DFT results

Formula	Space group	Functional	Volume per atom [Å³/atom]	experimental value
Ba2FeH6	#225	HSE06	13	-
AlSnTe3	#162	r²SCAN+rVV10+SOC	32	-
In4Sc3Si2	#189	r²SCAN+SOC	21	-
1T-palladium disulfide	-	r²SCAN+rVV10	18	PdS2 (Pbca): volume 18.99 Å³/atom (diffraction)
CaCd2PdPt	#63	HSEsol	21	-
Ti4RuCu	P4/mmm	HSE03	15	-
α-gallium oxide	#167	PBEsol	10	Ga2O3 (C2/m): volume 10.44 Å³/atom (273 K, diffraction)
Be3Hg2SSe4	#160	BEEF-vdW	22	-